Calculated properties

When AlCuPdRh (space group No. 216) (biaxially strained by +2% in the (111) plane) is calculated with r2SCAN, the average DOS within approximately ±0.2 eV of the Fermi level is 0.259 states/eV per atom, the Fermi-surface average of v_F is 6.706 10⁵ m/s, the strain-induced change in total energy is 11.89 meV per atom and the average in-plane stress (tensile positive) is 6.939 GPa.
We ran r2SCAN on Sn5C3Ge2 (space group No. 119) and found that its average DOS within approximately ±0.2 eV of the Fermi level is 0.083 states/eV per atom.
When ordered BeCd0.25Zn0.75Se2 (space group No. 156) is calculated with r2SCAN, the directionally averaged hole effective mass (harmonic mean) is 0.583 m₀.
When In2O3 (space group Pbcn) is calculated with r2SCAN+D3(BJ)-ATM, the volume is 12.3 Å³ per atom. Measurements on In2O3 (R-3c) find a volume of 12.61 Å³/atom (diffraction).
When MgZrPd2 (space group Fm-3m) is calculated with r2SCAN, the lowest zone-center optical phonon frequency (negative if imaginary) is 88.80 cm-1.
We ran LDA on PtV2S2Se4 (space group No. 156) and found that its average DOS within approximately ±0.2 eV of the Fermi level is 0.525 states/eV per atom, its spin polarisation of the electronic states near the Fermi level is 54.66 % and its maximum spin magnetic moment on a single atom is 1.130 μ_B.
We ran SevenNet-l3i5+D3(BJ) (machine-learned potential) on ScPdP (space group F-43m) and found that its volume is 18.3 Å³ per atom.
We ran HSE06 on Sn5GeSi3C (space group No. 8) and found that its calculated E_g is 0.00 eV.